Simulation summary

Q: What does DFT (r2SCAN) give for V5Mo intermetallic (P-3m1, No. 164)?
A: The elastic constant C33 is 225.1 GPa, the elastic constant C44 is 65.10 GPa, the Poisson's ratio (Hill average) is 0.414, the longitudinal speed of sound in a polycrystal is 5.989 km/s, the transverse speed of sound in a polycrystal is 2.289 km/s and the elastic Debye temperature is 323.8 K.

Q: What does PET-OMat-S (machine-learned potential) give for RuNiAl intermetallic (P3m1, No. 156)?
A: The bulk modulus is 173 GPa.

Task: estimate the DFT (PBEsol) result for CdAl2SiO6 (R3, No. 146).
Answer: volume 9.5 Å³/atom

Task: estimate the DFT (PBEsol) result for Cu4FeAl5 intermetallic (P4/mmm, No. 123).
Answer: density of states within about 0.2 eV of the Fermi level 0.251 states/eV per atom

Task: estimate the DFT (r2SCAN) result for Hf4Ni intermetallic (Ibam, No. 72) (remark: doubtful: it includes the strain energy of another functional's geometry).
Answer: formation energy -0.14 eV/atom

Experiment gives Cu2HgGeS4 (I-42m) a volume of 19.84 Å³/atom (diffraction).
Q: What does SevenNet-l3i5 (machine-learned potential) give for wurtzite-stannite Cu2HgGeS4 (Pmn21)?
A: The volume is 20.5 Å³/atom.

Task: estimate the PET-OMat-S (machine-learned potential) result for Bi3SbV4O16 (P2) (+1.6% biaxial strain in the (100) plane, other dimensions held).
Answer: energy relative to the unstrained cell 2.912 meV/atom and mean in-plane stress, positive in tension 1.950 GPa

Q: What does MACE-MPA-0 (machine-learned potential) give for Ti4Si2SnPb (P2/m) (remark: without LO-TO splitting)?
A: The highest zone-center phonon is 344 cm-1.

Task: estimate the r2SCAN+D3(BJ) result for S (P21/c, No. 14) (P = 8 GPa) (remark: doubtful).
Answer: electron effective mass 1.01 m_e

Q: What does PBEsol+SOC give for Rb3CrTe4 (I-43m) (-1.5% biaxial strain in the (001) plane)?
A: The density of states within about 0.2 eV of the Fermi level is 0.574 states/eV per atom and the largest orbital moment on one atom, in size is 0.011 μB.

Task: estimate the hybrid DFT (HSE06) result for CaNi2GeSi (P4/nmm).
Answer: calculated band gap 0.00 eV

Q: What does hybrid DFT (HSE06) give for ordered Ba3Hf0.5Ti1.5O7 (Amm2, No. 38) (lattice fixed to that of Ba6HfZr3O14)?
A: The calculated band gap is 3.20 eV.

Q: What does hybrid DFT (HSE06) give for La2Li3AlPb4 intermetallic (P-4m2, No. 115) (remark: doubtful: it includes the strain energy of another functional's geometry)?
A: The formation energy is -0.55 eV/atom.

Task: estimate the DFT-LDA result for Pt2Cu intermetallic (Fd-3m, No. 227).
Answer: formation energy 0.33 eV/atom

Task: estimate the DFT-LDA result for the sodium platinum oxide Na2Pt3O4 (Immm, No. 71).
Answer: calculated band gap 0.34 eV

Task: estimate the hybrid DFT (HSE06) result for Cs2SiH6 (Fm-3m, No. 225) (-2% uniaxial deformation along [001]).
Answer: calculated smallest direct gap 3.767 eV, energy relative to the unstrained cell 0.545 meV/atom and uniaxial stress, positive in tension -0.438 GPa